Benchmark for hexagonal FeGe (P6/mmm)

Mean speed of sound. Calculations give 3.33 km/s with DFT (r2SCAN). Experiment gives 3.06 km/s (powder, 298 K, 57Fe nuclear inelastic scattering).

Lattice constant c. Calculations give 3.979 Å with DFT (PBEsol), 4.11 Å with DFT (r2SCAN), 4.145 Å with BLYP, 3.99 Å with revPBE+D3, 4.221 Å with hybrid DFT (HSE06), 4.016 Å with vdW-DF3-opt2, 4.153 Å with HSEsol, 4.213 Å with PBE0, 4.057 Å with DFT (PBE), 4.143 Å with HSE06+D3, 4.047 Å with optB88-vdW, 3.914 Å with DFT (LDA), 3.996 Å with vdW-DF-cx and 4.111 Å with RPBE. Measurements give 4.055 Å (hexagonal B35 (CoSn type)).

Bulk modulus. Calculations give 136.7 GPa with PET-OMat-S (machine-learned potential), 116 GPa with DFT (r2SCAN), 169.6 GPa with DFT (PBEsol) and 88.86 GPa with hybrid DFT (HSE06). Experiment gives 135 GPa (hexagonal kagome parent cell, single crystal, high-pressure single-crystal XRD).

Band gap. Calculations give 0.00 eV with RPBE, 0.00 eV with hybrid DFT (HSE06), 0.00 eV with rev-vdW-DF2, 0.00 eV with vdW-DF-cx, 0.00 eV with DFT (PBEsol), 0.00 eV with HSEsol, 0.00 eV with DFT (PBE), 0.00 eV with r²SCAN-L, 0.00 eV with PBEsol+DMFT, 0.00 eV with PW91, 0.00 eV with DFT (r2SCAN), 0.00 eV with DFT (LDA), 0.00 eV with LDA (VWN) and 0.00 eV with r²SCAN+SOC. Experiment gives 0 eV (hexagonal kagome (CoSn type), metallic, no gap).

Lattice constant a. Calculations give 4.936 Å with rev-vdW-DF2, 4.985 Å with revPBE, 4.961 Å with DFT (PBE), 4.956 Å with r²SCAN+D3, 5.082 Å with r²SCAN0, 4.986 Å with DFT (r2SCAN), 4.864 Å with DFT (LDA), 4.992 Å with BEEF-vdW, 5.097 Å with vdW-DF2, 4.9 Å with DFT (PBEsol), 4.932 Å with vdW-DF3-opt2, 5.082 Å with hybrid DFT (HSE06), 4.967 Å with r²SCAN+rVV10 and 5.066 Å with PBE0. Measurements give 4.998 Å (single crystal, 293 K, single-crystal X-ray diffraction).